## La$_{3}$Cu$_{2}$Sn$_{4}$ (space group C2/m, #12), cell parameters taken from La$_{3}$Au$_{2}$Sn$_{4}$
HSEsol+SOC results
calculated VBM–CBM gap: 0.00 eV

## MoSe$_{2}$ (space group C2/m, #12)
r2SCAN+rVV10 results
minimum first-shell distance around Se: 2.501 Å
maximum distance from Se to its first-shell neighbors: 2.638 Å

## Nb3W3Mo2 (space group Cmm2)
r2SCAN+SOC results
density of states within about 0.2 eV of the Fermi energy: 0.555 states/eV per atom

## RhZn$_{7}$ (space group Fm$\bar{3}$m, #225)
HSE06 results
remark: doubtful: it includes the strain energy of another functional's geometry
formation energy: -0.19 eV atom⁻¹

## Cs$_{2}$AgBiBr$_{6}$ double perovskite, biaxially strained by +3% in the (111) plane, cell otherwise fixed
HSE06@PBE results
calculated lowest direct bandgap: 3.168 eV
observed: Cs2AgBiBr6 (Fm-3m): smallest direct gap = 2.5 eV (film, optical absorption)

## Fe$_{2}$Pt$_{7}$ (space group P$\bar{3}$1m, #162), [0001] axis strained uniaxially by +1.5%
PBEsol+DMFT results
calculated VBM–CBM gap: 0.00 eV

## RuGe$_{3}$O$_{8}$ (space group Immm, #71)
SevenNet-l3i5 (machine-learned potential) results
K$_{0}$: 212 GPa

## CoPt2Pd (space group P4/mmm), spins up-down-up-down
r²SCAN results
largest local magnetic moment (spin contribution): 2.162 μ_B

## TaPt$_{5}$ (space group C2/m, #12)
PBEsol results
cell volume per atom: 15.3 Å^3/atom

## MnP-type VS, +1.6% [100] uniaxial strain, lateral dimensions fixed
r²SCAN results
density of states within about 0.2 eV of the Fermi energy: 0.907 states/eV per atom

## BaZn$_{2}$As$_{2}$ (space group P$\bar{3}$m1, #164), (0001) in-plane biaxial strain of -2%
PET-OMAD-S (machine-learned potential) results
cell volume per atom: 22.9 Å^3/atom
observed: unstrained BaZn2As2 (Pnma): volume = 23.19 Å³/atom (diffraction)

## C$_{10}$H$_{4}$Bi$_{2}$S$_{2}$ (space group P2$_{1}$/c, #14), (001) in-plane biaxial strain of +2%
PBEsol+D3(BJ) results
density of states within about 0.4 eV of the Fermi energy: 0.102 states/eV per atom

## Mg$_{4}$Sn$_{3}$GeAs$_{8}$ (space group P1, #1), [001] axis strained uniaxially by -1%
PBEsol results
cell volume per atom: 26.7 Å^3/atom

## La3NbSb5 (space group P63/mcm)
PBEsol+DMFT results
largest local d moment surviving at long times in the paramagnet: 0.227 μ_B
largest instantaneous d-shell magnetic moment: 1.756 μ_B
quasiparticle mass enhancement factor m*/m$_{b}$: 1.076

## Sc2Fe9Ga (space group P4/mmm)
PET-OMat-S (machine-learned potential) results
remark: without LO-TO splitting
ω$_{max}$(Γ): 298 cm-1

## Sc$_{3}$CoGa$_{3}$Ge$_{2}$ (space group P$\bar{6}$2m, #189), [1$\bar{1}$00] axis strained uniaxially by -0.75%
MS-B86bl results
density of states within about 0.2 eV of the Fermi energy: 0.290 states/eV per atom